We ran hybrid DFT (HSE06) on the (010) surface plane of ordered Mg₀.₂Cd₀.₈Se (space group Cm, monoclinic) (4.3 Å thick film) and found that its calculated smallest direct gap is 2.978 eV. When a neutral Zn monovacancy (site 3 of 3) in Fe6 Hf1 Zn6 (space group C2/m, monoclinic) (26-atom cell, chemical potentials of the pure elements) is calculated with MACE-MPA-0 (machine-learned potential), the formation energy is 1.29 eV. When a neutral Pd monovacancy in Ag1 Au1 Pd1 Sc1 (space group I-4m2, tetragonal) (32-atom cell, chemical potentials of the pure elements) is calculated with hybrid DFT (HSE06) (remark: doubtful: it includes the strain energy of another functional's geometry), the formation energy is 2.17 eV. We ran optB88-vdW on a sheet of HfTeSe4 (space group C2/m) (1 layer) (remark: doubtful) and found that its electron effective mass is 0.16 m_e. We ran PET-OMat-S (machine-learned potential) on a neutral Pd monovacancy (next to 1 Au, 8 Pd and 3 Sb) in Au1 Pd6 Sb2 (space group C2/m, monoclinic) (36-atom cell, chemical potentials of the pure elements) and found that its formation energy is 0.85 eV. When substitutional Mo on the Ir site in A15 Ti₃Ir (space group Pm-3n, cubic) (substituted fraction x = 1/8) is calculated with DFT (r2SCAN), the lattice constant a is 5.007 Å, the mean distance from the doped site to its 12 nearest neighbours is 2.831 Å and the change in volume per atom is 0.664 %. When the (110) surface plane of post-perovskite CaIrO₃ (12.1 Å thick film) is calculated with BLYP (remark: doubtful), the largest spin moment on one atom is 0.002 μB. We ran DFT (r2SCAN) on substitutional Bi on the Te site (next to 2 V and 1 Zr) in a sheet of Te6 V2 Zr1 (substituted fraction x = 1/18) and found that its density of states within about 0.4 eV of the Fermi level is 0.445 states/eV per atom, its spin polarisation near the Fermi level is 44.06 % and its largest spin moment on one atom is 1.986 μB. We ran DFT-LDA on a (001) slab of Ba2 La1 O3 (thickness t ≈ 12 Å (ordered-cell indices), Ca substitution at the outermost Ba sites) and found that its density of states within about 0.2 eV of the Fermi level is 0.365 states/eV per atom. We ran DFT (r2SCAN) on Co10InRh3Ni2 (space group Pm) and found that its magnetic moment is 1.38 μB/atom. We ran DFT (PBEsol) on Pd3 Pt1 Se8 (space group R-3, rhombohedral) and found that its density of states within about 0.4 eV of the Fermi level is 0.568 states/eV per atom, its shear modulus (Hill average) is 25.92 GPa, its Young's modulus (Hill average) is 71.29 GPa, its energy of mixing from PdSe2 and PtSe2 in the Pbca structure is 0.082 meV/atom, its Poisson's ratio (Hill average) is 0.375 and its longitudinal speed of sound in a polycrystal is 3.969 km/s. When substitutional Cl on the F site in Ca1 F6 Ti1 (space group Fm-3m, cubic) (substituted fraction x = 1/24) is calculated with DFT (PBEsol), the substitution energy is 2.79 eV. We ran MS1 on the (010) surface plane of In1 La2 O6 Sc1 (space group P2₁/c, monoclinic) (11.3 Å thick film) (remark: doubtful: it includes the strain energy of another functional's geometry) and found that its surface energy is 1.08 J/m2. We ran vdW-DF-C09 on substitutional As on the Se site (site 3 of 10) in a sheet of Hf2 Pt1 Se10 Sn2 (5% As-doped) (remark: doubtful) and found that its net spin moment of the cell is 0.903 μB. In experiments on SnO2 (rutile, P42/mnm), the ionisation energy is 8.5 eV. We ran DFT (PBEsol) on the (101) surface of rutile SnO2 (space group P42/mnm) (10.7 Å film) and found that its ionization potential is 7.32 eV. We ran DFT (r2SCAN) on substitutional Sn on the Bi site in Ba1 Bi1 Li1 (space group P6₃/mmc, hexagonal) (substituted fraction x = 1/8) (remark: doubtful) and found that its mean distance from the doped site to its 3 nearest neighbours is 2.879 Å. We ran DFT (PBEsol) on Ga substituting for Sn in Ag3SnSe3 (space group R-3) (1 in 4) and found that its substitution energy is 0.25 eV. When S substituting for O (site 3 of 3) in Ba6O5F (space group C2/m) (1 in 15) is calculated with DFT (PBEsol), the density of states within about 0.4 eV of the Fermi level is 0.185 states/eV per atom. We ran HISS on Mn1 O4 Pd1 (space group P-1, triclinic) and found that its calculated widest gap near the Fermi level is 2.153 eV, its calculated gap between filled and empty levels is 2.153 eV and its largest spin moment on one atom is 2.687 μB. When the (001) surface plane of Au1 Co8 (space group I4/mmm, tetragonal) (7.1 Å thick film) is calculated with DFT (r2SCAN), the magnetic moment is 1.69 μB/atom. When FePt3Cu2 (space group Cmmm) is calculated with EAM (force field), the lowest optical phonon at the zone centre (negative if imaginary) is 71.41 cm⁻¹. When the (11-20) surface plane of Ba1 Cu1 Si1 (space group P-6m2, hexagonal) (8.2 Å thick film) is calculated with DFT (r2SCAN), the surface energy is 0.79 J/m2. We ran DFT (PBEsol) on Zn substituting for B in BaBiBS4 (space group P-1) (1 in 6) and found that its substitution energy is 1.53 eV. When Rb1 Se1 (space group P-62m, hexagonal) is calculated with hybrid DFT (HSE06), the formation energy is -1.04 eV/atom. We ran r2SCAN+D3(BJ)-ATM+SOC on the (11-20) surface of BaCaIrGa (space group R3m) (8.6 Å film) (remark: doubtful: it includes the strain energy of another functional's geometry) and found that its surface energy is 0.74 J/m2. We ran DFT (PBEsol) on the (110) surface plane of Al3 Co1 Ni3 Pt1 (space group P4mm, tetragonal) (6.0 Å thick film) and found that its work function is 4.97 eV. We ran PBEsol+D3(BJ) on In1 Mg7 (space group P-6m2, hexagonal) (remark: doubtful: it includes the strain energy of another functional's geometry) and found that its formation energy is -0.04 eV/atom. We ran BEEF-vdW on Ag4CuS2 (space group R-3m) (remark: doubtful: the average over energy may be far from the value at the Fermi level itself, and can even change the other way) and found that its density of states within about 0.2 eV of the Fermi level is 0.390 states/eV per atom. We ran hybrid DFT (HSE06) on the (100) surface plane of As1 Rh2 Si1 Sr1 (space group I4mm, tetragonal) (6.2 Å thick film) (remark: doubtful: it includes the strain energy of another functional's geometry) and found that its surface energy is 1.20 J/m2. As measured, Rb2KRhF6 (Fm-3m) has a = 8.876 Å (elpasolite, powder). We ran hybrid DFT (HSE06) on Rb2KRhF6 (space group Fm-3m) and found that its lattice constant a is 8.971 Å. We ran DFT (PBEsol) on the (100) surface plane of Si (space group P2₁/m, monoclinic) (hydrogen-terminated film, 14.2 Å thick) and found that its electron affinity is 4.16 eV. When the (110) surface plane of Cu1 La1 Ru1 Y1 (space group F-43m, cubic) (9.8 Å thick film) is calculated with DFT (r2SCAN) (remark: doubtful), the density of states within about 0.2 eV of the Fermi level is 0.657 states/eV per atom.